First-principles data

We ran r²SCAN+SOC on Cu2ZnSnSeTe3 (space group Cm) and found that its density of states within about 0.2 eV of the Fermi level is 0.048 states/eV per atom.

We ran PBEsol on HSE06 bands + SOC on wurtzite SiGe (space group P6_3mc) (remark: doubtful) and found that its hole mobility at 300 K (mean over directions) is 5436 cm²/(V s), its hole mobility at 300 K (in the basal plane) is 7019 cm²/(V s) and its hole mobility at 300 K (in the strained plane, on average) is 7019 cm²/(V s).

We ran PBEsol on WPd3 (space group I4/mmm) and found that its lowest optical phonon at the zone centre (negative if imaginary) is 123.3 cm⁻¹.

We ran r²SCAN on MgCaScIn (space group F-43m) and found that its density of states within about 0.2 eV of the Fermi level is 0.585 states/eV per atom, its mean Fermi velocity is 3.359 10⁵ m/s, its Drude plasma energy (mean over directions) is 2.688 eV and its resistivity times mean free path, ρλ (mean over directions) is 25.55 10⁻¹⁶ Ω m².

We ran PBEsol on L12 NbRu3 (uniaxial [001] strain of +1%) and found that its density of states within about 0.2 eV of the Fermi level is 1.075 states/eV per atom, its mean Fermi velocity is 4.934 10⁵ m/s, its energy relative to the unstrained cell is 1.055 meV/atom and its uniaxial stress, positive in tension is 2.555 GPa.

We ran r²SCAN on chalcopyrite CuInTe2 and found that its lattice constant a is 6.233 Å, its lattice constant c is 12.49 Å, its density is 5.937 g/cm³, its mean distance to the nearest neighbour is 2.645 Å and its shortest distance from Cu to another atom is 2.585 Å. In experiments on CuInTe2 (I-42d), a = 6.195, c = 12.39 Å (chalcopyrite) and the density is 6.02 g/cm³ (chalcopyrite).

We ran rVV10 on FeC2N2S2 (space group C2/m) (uniaxial [100] strain of -1.5%) (remark: not the ground state) and found that its density of states within about 0.2 eV of the Fermi level is 0.421 states/eV per atom, its spin polarisation near the Fermi level is -92.65 %, its largest spin moment on one atom is 3.225 μB, its energy relative to the unstrained cell is 1.348 meV/atom and its uniaxial stress, positive in tension is -1.609 GPa. Measurements on unstrained FeC2N2S2 (C2/m) find an ordered moment of 4.95 μB (for Fe, 10 K, neutron powder diffraction).

We ran r²SCAN on AgSnF6 (space group P-1) ((001) plane strained biaxially by +3%, remaining dimensions unchanged) and found that its mean distance to the nearest neighbour is 1.992 Å, its shortest distance from Sn to its first shell of neighbours is 1.935 Å and its longest distance from Sn to its first shell of neighbours is 2.004 Å.

When MnP-type PdSi (space group Pnma) (-3.6% uniaxial strain along [001]) is calculated with LAK, the calculated band gap is 0.00 eV. As measured, unstrained PdSi (B31, Pnma) has a band gap of 0 eV (a metal, no gap).

When Ag7AuSn2Sb2 (space group Fmm2) is calculated with PBEsol, the bulk modulus is 90 GPa.

We ran r²SCAN on ScInAl2N4 (space group C2/m) ((001)-plane biaxial strain: -1%) and found that its calculated smallest direct gap is 2.547 eV.

When Ga4Te3Se (space group P3m1) is calculated with PET-OMat-S+D3(BJ) (machine-learned potential), the lowest optical phonon at the zone centre (negative if imaginary) is 18.27 cm⁻¹.